With PBE0@PBE, we obtain for a 2D sheet of β-indium monoselenide (P6₃/mmc, no. 194) (3 layers) a computed min. direct gap of 2.010 eV. Experiment gives InSe (P63/mmc) a band gap of 1.34 eV (as the energy of the lowest free exciton, at 17 K, by optical absorption, on a single crystal).

With DFT (PBE), we obtain for M'-lutetium tantalate (P2/c, no. 13) a computed min. direct gap of 4.398 eV.

With PW91, we obtain for NbN (I41md) a computed min. direct gap of 0.654 eV.

With r2SCAN meta-GGA, we obtain for the (100) surface of Al1 As2 Ga1 (Pmn2₁, no. 31) (8.0 Å film) a computed min. direct gap of 1.468 eV.

Calculations on a sheet of WMoO6 (Amm2) (1 layer) with HSE06 hybrid DFT yield a computed min. direct gap of 1.836 eV.

With HSE06 hybrid DFT, we obtain for layered hexagonal aluminum nitride a computed min. direct gap of 4.541 eV. In experiments on AlN (F-43m), the smallest direct gap is 5.93 eV (film, spectroscopic ellipsometry).

Calculations on the (100) surface of Ga2 In1 P3 (Imm2, no. 44) (7.9 Å film) with HSE06@PBE yield a computed min. direct gap of 2.101 eV.

Calculations on a film, in (110) orientation, of indium arsenide (about 9 Å thick, with P for the outermost As) with PBE+D3(BJ) yield a computed min. direct gap of 0.924 eV.